compound & space group & theory & remark & V/N [Å3/atom] & experimental value \\
\hline
fcc Ir & - & MS2 & - & 14 & volume 14.15 Å³/atom (diffraction) \\
zircon-type ZrSiO$_4$ & - & PBEsol, at 300 K with vibrations, on the crystal relaxed again in that & - & 11 & volume 10.95 Å³/atom (diffraction) \\
tetragonal SnGa$_4$Ba$_4$Se$_{12}$ & P$\bar{4}$2$_1$c & optB88-vdW & - & 30 & volume 28.69 Å³/atom (153 K, diffraction) \\
NaB3O5 & P21/c & r²SCANh & - & 11 & volume 11.12 Å³/atom (diffraction) \\
orthorhombic Cs$_4$GeP$_4$Se$_{12}$ & Pca2$_1$ & vdW-DF-cx & - & 31 & volume 32.01 Å³/atom (293 K, diffraction) \\
hexagonal AlCe$_3$ & P6$_3$/mmc & LAK & - & 30 & volume 29.27 Å³/atom (diffraction) \\
α-ThSi2-type LaSi$_2$ & - & PBE+D3 & - & 21 & - \\
AlMnCu$_2$ Heusler alloy & - & BLYP & - & 14 & volume 13.17 Å³/atom (diffraction) \\
hexagonal Hg$_3$AsS$_4$Br & P6$_3$mc & RPBE & it relaxed far from the starting structure & 37 & - \\
orthorhombic BaV$_2$O$_6$·H$_2$O & P2$_1$2$_1$2$_1$ & RPBE & it relaxed far from the starting structure & 16 & - \\
orthorhombic SmCsGeSe$_4$ & P2$_1$2$_1$2$_1$ & HSE06 hybrid DFT & - & 33 & volume 31.04 Å³/atom (298 K, diffraction) \\
tetragonal Au$_2$LaGe$_2$ & I4/mmm & RPBE & - & 22 & - \\